rock-salt lanthanum monotelluride; DFT (r2SCAN); atomic volume: 34.2 A^3/atom [measured: volume = 32.91 Å³/atom (diffraction)]
CdZn5O6 in Cm, -1% uniaxial strain along [100]; PET-OMAD-S (machine-learned potential); atomic volume: 12.4 A^3/atom
ThAu in Cmcm, +3% biaxial strain in the (001) plane, other dimensions held; DFT-PBEsol; DOS near EF (about ±0.2 eV): 1.132 states/eV per atom; Fermi-surface average of vF: 3.150 10⁵ m/s; E_strained − E_unstrained: 28.77 meV per atom; average of the two in-plane principal stresses (tension taken as positive): 5.750 GPa
Cs2AgYCl6 in Fm-3m, -1% biaxial strain in the (001) plane; SevenNet-l3i5 (machine-learned potential); atomic volume: 31.8 A^3/atom
RuWN2 in P3m1; DFT (r2SCAN) (remark: doubtful: it includes the strain energy of another functional's geometry); formation enthalpy: 0.12 eV atom⁻¹
gallium selenide, 2D sheet, +1% uniaxial strain along a shortest lattice vector, other dimensions held; DFT-PBE (remark: without LO-TO splitting); highest Γ-point phonon frequency: 292 1/cm
Ge2InSbSe5 in R3m; r2SCAN+rVV10; formation enthalpy: -0.33 eV atom⁻¹
WMoS3Se in P3m1, -3% uniaxial strain along [0001]; PBE+D3(BJ) (remark: doubtful); mean electronic dielectric constant ε∞: 13.49; direction-averaged n(0): 3.673
Mg2SiO4 in P-3m1, -1.5% biaxial strain in the (10-10) plane; rigid-ion Morse (force field); lowest zone-center optical phonon frequency (negative if imaginary): 115.1 1/cm
TiSnO4 in Cmmm, on the lattice of GeSnO4; DFT-PBEsol (remark: doubtful); lowest zone-center optical phonon frequency (negative if imaginary): -64.46 1/cm
α-GeTe in R3m, +1.6% biaxial strain in the (11-20) plane; DFT-PBEsol (remark: doubtful: the gap is so narrow that the bands may be inverted); hole effective mass (harmonic mean over directions): 0.137 mₑ [measured: GeTe (R3m): hole mass = 0.3 m_e (2e+20 carriers per cm³, density-of-states)]
Sr4As2O in I4/mmm, +3% uniaxial strain along [110], other dimensions held; DFT-PBEsol; lowest zone-center optical phonon frequency (negative if imaginary): 42.69 1/cm
AlB3N3P in Imm2, at 1.5 GPa; optB88-vdW; calculated direct gap Eg,dir: 2.203 eV
VAu4Zn9 in C2/m; DFT-PBE; largest single-site spin moment (m_max): 1.400 Bohr magnetons
w-boron nitride, +2% uniaxial strain along [0001]; DFT-PBEsol; mean strain normal to the load axis: -0.105 %
fluorite hafnia; DFT (r2SCAN); atomic volume: 10.6 A^3/atom [measured: volume = 11.15 Å³/atom (diffraction)]
ordered Cd0.5Zn0.5O in R3m, +1.5% biaxial strain in the (10-10) plane; PET-MAD-S 1.6 (machine-learned potential); E_strained − E_unstrained: 2.699 meV per atom; average of the two in-plane principal stresses (tension taken as positive): 2.081 GPa
InNaO in P4/mmm, +2% biaxial strain in the (001) plane; LAK; DOS near EF (about ±0.2 eV): 0.178 states/eV per atom; Fermi-surface average of vF: 7.380 10⁵ m/s
SnTa3CGe3 in Cm; DFT-PBE; DOS near EF (about ±0.2 eV): 0.384 states/eV per atom
TiCo4Al8 in I4/mmm; PW91; atomic volume: 13.6 A^3/atom
IrCu5 in R-3m; DFT-PBE; formation enthalpy: 0.45 eV atom⁻¹
ordered WS1.5Se0.5, 2D sheet; DFT-PBE; calculated direct gap Eg,dir: 1.842 eV
HfSTe in R3m; PET-OMAD-S (machine-learned potential); atomic volume: 25.6 A^3/atom
La2MoN2O2 in P-6m2, at 2.5 GPa; DFT-PBE; DOS near EF (about ±0.2 eV): 0.228 states/eV per atom; largest single-site spin moment (m_max): 0.589 Bohr magnetons
HfPdTi in Pnma, at 10 GPa; DFT-PBE; atomic volume: 17.4 A^3/atom
TaWSe2Te2 in P-6m2, +1.5% biaxial strain in the (0001) plane, other dimensions held; PBE+D3(BJ); DOS near EF (about ±0.2 eV): 0.802 states/eV per atom; E_strained − E_unstrained: 3.005 meV per atom; average of the two in-plane principal stresses (tension taken as positive): 1.454 GPa
Mg3FeTe4 in P-4m2, +2.4% biaxial strain in the (110) plane; DFT (LDA) (remark: doubtful); DOS near EF (about ±0.4 eV): 0.415 states/eV per atom
BaBiO2Cl in Cmcm; DFT-PBEsol; calculated direct gap Eg,dir: 3.228 eV [measured: band gap = 3.71 eV (powder, UV-vis diffuse reflectance)]
TiTaGe2Si2 in F222; PET-OMat-S (machine-learned potential); atomic volume: 15.4 A^3/atom
BaCa2Ti3O9 in Cmmm, +1% biaxial strain in the (100) plane; DFT-PBEsol; atomic volume: 12.0 A^3/atom
SrCaHf2O6 in P4/mmm, at 8 GPa; HSE06@PBE; calculated direct gap Eg,dir: 5.763 eV
NaMo2O4 in I41/amd; DFT-PBEsol; largest single-site spin moment (m_max): 1.308 Bohr magnetons